Simulation summary

Crystal, Symmetry, Case, Functional, Remark, Result, lab value
HfAgCuAl, "F-43m, cubic", -, LDA, -, calculated E_gap 0.0 eV, -
rock-salt ScN, Fm-3m, +1% biaxial strain in the (001) plane, MACE-MPA-0 (machine-learned potential), without LO-TO splitting, highest Γ-point phonon frequency 300 cm-1, "ScN (Fm-3m): highest zone-centre phonon = 340.7 cm⁻¹ (film, spectroscopic ellipsometry)"
C₆F₁₅P, "R-3, rhombohedral", -, rVV10, -, volume 12 Å3/atom, "volume = 12.85 Å³/atom (100 K, diffraction)"
Ti2Co8Zn3InGa2, I4/mmm, on the lattice of Ti2Rh8Zn3InGa2, WC, -, mean density of states in a window of roughly ±0.4 eV centred on E_F 0.754 states/eV per atom, -
Mg4Rh2PtAu, R-3m, -0.5% biaxial strain in the (0001) plane, r2SCAN, -, volume 15 Å3/atom, -
Mn₄Co₈ZnIn₃, "Pm-3m, cubic", "under biaxial strain of +1% in the (110) plane, other dimensions fixed", r2SCAN, doubtful, energy relative to the unstrained structure 2.358 meV/atom; mean biaxial stress (tension positive) 2.763 GPa, -
HfTaC₂, "R-3m, rhombohedral", "under biaxial strain of -3% in the (10-10) plane, other dimensions fixed", r2SCAN, -, mean density of states in a window of roughly ±0.2 eV centred on E_F 0.247 states/eV per atom; mean Fermi speed 8.079 10⁵ m/s; mean biaxial stress (tension positive) -25.72 GPa, -
Ag4CuIn3, P3m1, -, BLYP, -, mean density of states in a window of roughly ±0.2 eV centred on E_F 0.286 states/eV per atom, -
MgCdCoAs₂O₈, "P1, triclinic", -0.8% biaxial strain parallel to (001), PBEsol+SOC, -, net magnetization 0.2 μB per atom, -
Hf₂NbAl, "Cmcm, orthorhombic", "under uniaxial strain of -3% in the [001] direction, other dimensions fixed", MACE-MPA-0 (machine-learned potential), -, energy relative to the unstrained structure 12.33 meV/atom; uniaxial normal stress (compression negative) -7.223 GPa, -
CeCu₃B, "Pm-3m, cubic", keeping the CeRh₃B lattice, PBEsol, -, spin polarisation of the electronic states near the Fermi level 73.97 %, -
magnesium aluminum oxide, "Cmce, orthorhombic", -, DD-RSH-CAM, -, calculated E_gap 7.5 eV, -
EuIr₂Sb₂, "I4/mmm, tetragonal", -, LDA, -, net magnetization 1.4 μB per atom, -
Co₄PtNi₃, "C2/m, monoclinic", -0.75% biaxial strain parallel to (100), MACE-MPA-0 (machine-learned potential), -, energy relative to the unstrained structure 1.956 meV/atom; mean biaxial stress (tension positive) -3.638 GPa, -
rock-salt BaO, Fm-3m, +4.5% shear strain between [001] and [110], PBEsol, doubtful, effective mass of electrons 0.49 mₑ, "unstrained BaO (phase not stated): electron mass = 0.86 m_e (500 to 700 K, polaron, Hall mobility)"
Ba2BiTaO6, C2/m, "+3% biaxial strain in the (010) plane, other dimensions held", r2SCAN, -, effective mass of electrons 0.52 mₑ, -